Calculated properties

MoAl12 [Im-3], vanadium incorporated on the molybdenum sublattice, 1 in every 4 substituted by r2SCAN meta-GGA -> a-axis lattice constant 7.530 Å, mean distance between the dopant and its 12 nearest neighbours 2.675 Å, relative change in volume per atom -0.210 %
Zr2CoGe2 [C2/m] by HISS -> density of states N(E) averaged over approximately EF ± 0.4 eV 0.386 states/eV per atom
n = 2 Ruddlesden–Popper Sr3Ti2O7 by optB88-vdW -> calculated largest energy gap near the Fermi level 1.935 eV, calculated E_gap (HOMO-LUMO) 1.935 eV [expt.: band gap = 3.44 eV (powder, 295 K, diffuse reflectance)]
Ag5InF8 [I-4], neutral fluorine self-interstitial (F_i), simulation box of 28 atoms by SCAN+rVV10 -> net μ_spin per cell 1 μ_B, largest on-site spin moment 0.347 μ_B
PBr5(0 1 0) slab [Pbcm], 8.8 Å thin film by PBEsol+D3 -> IP 6.3 eV
HPbOI [C2/m] by rVV10 -> volume per atom 22 A^3/atom [expt.: HPbOI (Pnma): volume = 21.56 Å³/atom (diffraction)]
Ca2SnTe3 [P-3m1], (10-10) surface, 11.6 Å film by r2SCAN+SOC -> calculated band-gap energy 1.1 eV
TiW [Cmme], (110) surface, 7.7 Å film by LDA (VWN) -> density of states N(E) averaged over approximately EF ± 0.2 eV 1.347 states/eV per atom
ZrTaSn2Se8 [P2/m], neutral selenium vacancy (VSe) (next to 2 Sn and 1 Ta), 36-atom simulation cell, with respect to the elemental phases by r2SCAN+D3(BJ) -> energy of formation 1.4 eV
CdZn3STe3 [Pmm2], neutral tellurium vacancy (VTe) (next to 2 Cd and 2 Zn), simulation box of 32 atoms by r2SCAN meta-GGA -> average outward breathing displacement of the defect's nearest neighbours -0.157 Å, maximum atomic displacement in the host lattice 0.872 Å
VMoAs4(0 1 0) slab [Cm], 9.8 Å thin film by HSE12s (remark: doubtful: it includes the strain energy of another functional's geometry) -> surface energy σ 1.5 J m⁻²
ScPdGa4 [P21/m], lead incorporated on the gallium sublattice (PbGa) (10-fold site), 1 in every 16 substituted by WC -> density of states N(E) averaged over approximately EF ± 0.4 eV 0.338 states/eV per atom
AuHf(0 0 1) slab [P4/nmm], 6.3 Å thin film by DFT (PBEsol) -> surface energy σ 2.8 J m⁻²
Ag10FeCu5 [Cm], close pair by DFT (PBEsol) -> density of states N(E) averaged over approximately EF ± 0.4 eV 0.371 states/eV per atom, degree of spin polarisation around EF -22.31 %, net μ_spin per cell 5.232 μ_B, largest on-site spin moment 2.626 μ_B
Ta3Au [P4/mmm], neutral antisite tantalum on the gold sublattice (TaAu), simulation box of 32 atoms by DFT (PBEsol) -> density of states N(E) averaged over approximately EF ± 0.4 eV 0.860 states/eV per atom
Fe2O3 [R-3c], (10-11) surface, 5.8 Å film by r2SCAN meta-GGA (remark: doubtful: it includes the strain energy of another functional's geometry) -> surface energy σ 1.1 J m⁻² [expt.: Fe2O3 (haematite, R-3c): mean surface energy = 1.357 J/m² (surface free energy in vacuo)]
Pd8Sn(1 1 0) slab [I4/mmm], 17.6 Å thin film by r2SCAN meta-GGA -> surface energy σ 1.7 J m⁻²
Mg3Cu2In2 [P2/m] by DFT (PBEsol) -> volume per atom 19 A^3/atom
Hf5S5Se3Te2 [Cm], neutral antisite tellurium on the selenium sublattice (TeSe) (site 3 of 3), simulation box of 30 atoms by r2SCAN+D3(BJ) -> average outward breathing displacement of the defect's nearest neighbours 0.042 Å, maximum atomic displacement in the host lattice 0.046 Å
YRhAu2(1 0 0) slab [I-4m2], 6.2 Å thin film by DFT-LDA -> density of states N(E) averaged over approximately EF ± 0.2 eV 0.619 states/eV per atom
Fe7PdB4 [Imma], middle pair by HSEsol -> density of states N(E) averaged over approximately EF ± 0.4 eV 0.310 states/eV per atom, degree of spin polarisation around EF -22.89 %, net μ_spin per cell 36.88 μ_B, largest on-site spin moment 2.974 μ_B
RhNiCu2(0 1 0) slab [C2/m], 5.1 Å thin film by r2SCAN meta-GGA -> density of states N(E) averaged over approximately EF ± 0.2 eV 0.947 states/eV per atom, degree of spin polarisation around EF -57.86 %, largest on-site spin moment 1.004 μ_B
YZrP2 [R-3m], (10-10) surface, 7.7 Å film by r2SCAN meta-GGA -> surface energy σ 2.0 J m⁻²
ThNp3O4Se4 [I4mm] by MACE-MPA-0 (machine-learned potential) -> S-wave velocity of the polycrystalline material 2.126 km/s, elastic-constant Debye temperature TD 269.1 K
TiSi2NbC4 [P3m1], neutral antisite niobium on the titanium sublattice (NbTi), 32-atom simulation cell, with respect to the elemental phases by MS0 (remark: doubtful: it includes the strain energy of another functional's geometry) -> energy of formation 1.0 eV
HfWMo2Si8 [Cmmm], neutral molybdenum vacancy (VMo), simulation box of 24 atoms by r2SCAN meta-GGA -> average outward breathing displacement of the defect's nearest neighbours -0.036 Å, maximum atomic displacement in the host lattice 0.065 Å
TaNb3Ni2Si4 [Cm] by BLYP (remark: doubtful: it includes the strain energy of another functional's geometry) -> mixing energy relative to Nb2NiSi2 and Ta2NiSi2 in the Immm structure -0.628 meV per atom
MgPtIn, film with its surfaces parallel to the (110) planes, ~11 Å thick, outermost In replaced by Pb by HISS+SOC -> density of states N(E) averaged over approximately EF ± 0.2 eV 0.390 states/eV per atom
HfTiNbSi6 [Cm], neutral silicon vacancy (VSi) (next to 4 Hf, 1 Nb and 4 Si), simulation box of 36 atoms by HSE03 -> density of states N(E) averaged over approximately EF ± 0.4 eV 0.517 states/eV per atom
YSeS [P1] by SevenNet-0+D3(BJ) (machine-learned potential) -> elastic-constant Debye temperature TD 233.7 K
Sr5Pd2Sn [Fmmm] by r2SCAN meta-GGA -> a-axis lattice constant 11.78 Å, unit-cell parameter b 11.79 Å, unit-cell parameter c 15.41 Å
RuRh4Pt4 [I4/mmm], (100) surface, 16.3 Å film by HSE06 hybrid DFT -> WF 4.8 eV